Computed values

* La6Ag2CN [#14]: r2SCAN electrons per atom (filled shells, La 5d) 2.0, band centre from the Fermi level (filled shells, La 5d) -1.47 eV, electrons per atom (filled shells, La 4f) 0.2, band centre from the Fermi level (filled shells, La 4f) -1.50 eV, electrons per atom (filled shells, Ag 4d) 9.7, band centre from the Fermi level (filled shells, Ag 4d) -4.95 eV
* MgCoGe [#62]: r2SCAN quadrupole coupling size (Co) 24.7 MHz, highest NQR line (Co) 5.20 MHz, field gradient Vzz (Ge) 8.04 ×10²¹ V/m², field gradient's asymmetry (Ge) 0.05, quadrupole coupling size (Ge) 38.1 MHz, highest NQR line (Ge) 6.35 MHz
* Hf2PdPt3 [#26]: r2SCAN reflectance (450 nm) 43 %, reflectance (550 nm) 49 %, reflectance (633 nm) 55 %, reflectance (650 nm) 56 %
* monoclinic ytterbium orthoniobate: r2SCAN electrons per atom (filled shells, Yb 5d) 1.1, band centre from the valence band top (filled shells, Yb 5d) -3.42 eV, electrons per atom (filled shells, Yb 4f) 13, band centre from the valence band top (filled shells, Yb 4f) -1.33 eV, electrons per atom (filled shells, Nb 4d) 2.5, band centre from the valence band top (filled shells, Nb 4d) -3.84 eV
* Sr2AmTaO6 [P21/c]: r2SCAN electrons per atom (filled shells, Am 6d) 1.2, band centre from the valence band top (filled shells, Am 6d) -4.71 eV, electrons per atom (filled shells, Am 5f) 6.3, band centre from the valence band top (filled shells, Am 5f) -0.82 eV, electrons per atom (filled shells, Ta 5d) 2.4, band centre from the valence band top (filled shells, Ta 5d) -5.58 eV
* Rb2MnS2 [#72]: r2SCAN+rVV10 mean Bader charge (Rb) 0.79 e, mean Bader charge (Mn) 1.12 e, mean Bader charge (S) -1.35 e
* ZnV3O8 [Cm]: r2SCAN+U shifted to the HSE06 gap calculated onset above band gap 0.23 eV, onset of direct absorption at 10 per μm 1.92 eV, efficiency of an ideal solar cell 0.5 μm thick by direct absorption 21.0 %
* BaCuScTeSe2 [Cmcm]: r2SCAN+rVV10 (remark: elastically unstable) elastic constant (C44) -12.7 GPa, elastic constant (C55) 29.3 GPa, elastic constant (C66) 41.2 GPa
* La2Ir3Al9 [#15]: r2SCAN calculated band gap with spin-orbit coupling 0.00 eV
* YAgW2O8 [#2]: r2SCAN elastic constant (C44) 27.6 GPa, elastic constant (C55) 61.7 GPa, elastic constant (C66) 53.2 GPa, elastic constant (C14) 2.4 GPa, elastic constant (C15) -9.4 GPa, elastic constant (C16) -33.7 GPa
* Sr2PdPtGa4 [Amm2]: r2SCAN states at Fermi level with spin-orbit coupling 0.44 per eV per atom
* C36 ZrFe2 [P63/mmc]: r2SCAN magnetisation 0.94 T, spin polarisation at Fermi level 10 %; vs experiment: ZrFe2 (Fd-3m): saturation moment per atom 1.047 μB (4.2 K, saturation magnetization)
* LuFe4Ge2 [P42/mnm]: r2SCAN + SOC magnetic anisotropy constant -1.11 MJ/m³, magnetic anisotropy energy -0.18 meV per magnetic atom, spin magnetisation 1.10 T
* MgZrCdTl [#47]: r2SCAN mean interband ε2 from 800 to 2500 nm 21
* V5Se2S2 [#12]: HSE06 calculated band gap 1.34 eV
* Sc4Pt5Zn [P4/mmm]: r2SCAN unscreened plasma energy of free electrons 6.20 eV, least unscreened plasma energy over polarisations 5.21 eV, lowest plasmon 12.18 eV, plasmonic quality −ε1/ε2 at 633 nm 0.71, sunlight absorbed by an opaque piece 36 %, daylight through a 10 nm film 46 %
* Mg3Rh4Ga [P4/mmm]: r2SCAN unscreened plasma energy of free electrons 6.35 eV, lowest plasmon 16.81 eV, plasmonic quality −ε1/ε2 at 633 nm 0.22, sunlight absorbed by an opaque piece 36 %, daylight through a 10 nm film 32 %, width of hyperbolic range 0.00 eV
* K9Fe2O7 [#198]: r2SCAN+U net magnetic moment 0.50 μB/atom
* LaMg8 [I4/mmm]: r2SCAN colour CIELAB (L*) 91, colour CIELAB (a*) -3, colour CIELAB (b*) 4, colour CIELAB (C*) 5
* SrNi12Si6 [R-3m]: r2SCAN states at the Fermi level per eV per atom of its element (Sr 4d) 0.67, states at the Fermi level per eV per atom of its element (Ni 3d) 0.51, states at the Fermi level per eV per atom of its element (Si 3p) 0.36
* YPt4Zn8 [#139]: r2SCAN interband ε2 (0.5 eV) 106, interband ε2 (0.75 eV) 62, interband ε2 (1 eV) 37, interband ε2 (1.25 eV) 22, interband ε2 (1.5 eV) 13, interband ε2 (2 eV) 8.3
* LiCeCuP2 [#156]: r2SCAN distance to the next valence band 0.00 eV
* CsAgTc2O8 [#12]: HSE06 calculated least direct gap 3.39 eV, calculated band gap with spin-orbit coupling 3.31 eV
* CsRbSn2As2 [P3m1]: r2SCAN+rVV10 shifted to the HSE06 gap calculated onset above band gap 0.16 eV, onset of direct absorption at 10 per μm 2.08 eV, direct absorption at 589 nm 11 per μm, efficiency of an ideal solar cell 0.5 μm thick by direct absorption 19.7 %